* InCuGa$_{2}$O$_{4}$ (#187): DFT-r2SCAN average volume per atom 11.8 Å^3/atom
* Ag$_{2}$InAlO$_{4}$ (#1): HSEsol (remark: doubtful: it includes the strain energy of another functional's geometry) energy per atom referenced to the C2/m atomic arrangement -7.001 meV atom⁻¹
* TiCoSi (P-62m), -1% uniaxial strain along [1-100]: DFT-PBE average volume per atom 12.9 Å^3/atom
* NaLaO2 (R-3m): DFT-PBEsol CBM effective mass 0.45 m_e
* Hg$_{3}$Cd$_{3}$SeTe$_{5}$ (#156): Stillinger-Weber (force field) Voigt–Reuss–Hill shear modulus 18.14 GPa, VRH Young's modulus 47.86 GPa, C11 69.67 GPa, C12 32.73 GPa, C13 29.75 GPa, C33 73.22 GPa
* Ni$_{2}$SSe (#166): DFT-PBE crystal density 6.633 g cm⁻³, mean nearest-neighbour distance 2.383 Å, a 3.448 Å, cell parameter along the c axis 16.66 Å, Ni-site bond distance averaged over the first neighbor shell 2.575 Å
* A15 V$_{3}$Ir: optB86b-vdW DOS near E$_{F}$ (about ±0.2 eV) 0.707 states/eV per atom
* Ti$_{4}$GeSi$_{7}$ (#5): DFT-PBEsol DOS near E$_{F}$ (about ±0.4 eV) 0.351 states/eV per atom
* scheelite HfGeO$_{4}$, at 5 GPa: LAK calculated E$_{g}$ 5.18 eV
* Si$_{2}$GeSn (#25): GFN1-xTB (tight binding) average volume per atom 24.7 Å^3/atom
* CaPbHf$_{2}$O$_{6}$ (#38), at 2.5 GPa: DFT (LDA) calculated E$_{g}$ 3.17 eV
* Sn$_{3}$GeSi (#160), -3% biaxial strain in the (0001) plane, other dimensions held: GFN1-xTB (tight binding) strain energy per atom 25.23 meV atom⁻¹, average of the two in-plane principal stresses (tension taken as positive) -4.854 GPa
* In3GaN3As (P3m1): DFT-PBEsol a 3.570 Å, cell parameter along the c axis 12.30 Å, crystal density 6.496 g cm⁻³, mean nearest-neighbour distance 2.186 Å, shortest In nearest-neighbour distance 2.132 Å, longest In bond length in the first coordination shell 2.203 Å
* HfO$_{2}$ (#29), -3.6% biaxial strain in the (001) plane: DFT-PBEsol average volume per atom 10.3 Å^3/atom; vs measured: unstrained HfO2 (P21/c): volume 11.53 Å³/atom (diffraction)
* orthorhombic ReMo₂TaS₈ (Pmm2): rev-vdW-DF2 CBM effective mass 0.65 m_e
* LiCuZrS$_{3}$ (#63), +0.75% biaxial strain in the (001) plane: PET-MAD-S 1.6+D3(BJ) (machine-learned potential) average volume per atom 18.0 Å^3/atom
* ScNiAs (F-43m): DFT-r2SCAN average volume per atom 16.3 Å^3/atom
* B6PSb5 (P3m1): DFT (LDA) CBM effective mass 0.38 m_e
* SnHfTe₄, 2D sheet: DFT-PBEsol vacuum work function 4.67 eV
* Ag$_{3}$Cu$_{3}$In$_{2}$ (#25): PBE+SOC (remark: doubtful: it includes the strain energy of another functional's geometry) formation enthalpy 0.11 eV atom⁻¹
* SnZnO$_{2}$ (#99), at 2 GPa: HSEsol calculated E$_{g}$ (direct) 1.706 eV
* In$_{3}$GaSe$_{4}$ (#97), +2.4% biaxial strain in the (110) plane, other dimensions held: PET-MAD-S 1.6 (machine-learned potential) strain energy per atom 6.658 meV atom⁻¹, average of the two in-plane principal stresses (tension taken as positive) 1.545 GPa
* Pb3HgMgTe5 (R3m), +0.8% uniaxial strain along [0001]: DFT-PBE average volume per atom 32.5 Å^3/atom
* MnVC$_{2}$ (#187), -3% uniaxial strain along [0001]: DFT (LDA) average volume per atom 8.0 Å^3/atom
* YScN$_{2}$ (#123): WC average volume per atom 12.9 Å^3/atom
* HfZrO$_{3}$Se (#25): vdW-DF-C09 formation enthalpy -2.98 eV atom⁻¹
* Mg4H2O5 (P-3m1), +0.5% uniaxial strain along [1-100]: PBE+D3(BJ) average Poisson strain -0.095 %
* KNa$_{3}$Mn$_{4}$F$_{12}$ (#6): PBE+U a 5.720 Å, unit cell dimension b 8.235 Å, cell parameter along the c axis 5.879 Å, β (conventional cell) 90.30 degrees
* ZrSiO$_{4}$ (#216): rigid-ion Morse (force field) average volume per atom 24.4 Å^3/atom; vs measured: ZrSiO4 (I41/amd): volume 10.97 Å³/atom (diffraction)
* MgLa2Ge2 (P4/mbm), -3% uniaxial strain along [110], other dimensions held: DFT-PBEsol DOS near E$_{F}$ (about ±0.2 eV) 0.396 states/eV per atom, strain energy per atom 9.455 meV atom⁻¹, uniaxial tensile stress (negative in compression) -3.961 GPa
* Na2Pd3Se4 (Fddd): RPBE CBM effective mass 0.58 m_e
* Ba3Bi2O6 (I4/mmm): DFT-PBEsol directional harmonic mean hole mass ⟨1/m$_{h}$*⟩⁻¹ 0.190 m_e, Voigt–Reuss–Hill shear modulus 32.99 GPa, VRH Young's modulus 86.73 GPa, C11 170.9 GPa, C12 41.95 GPa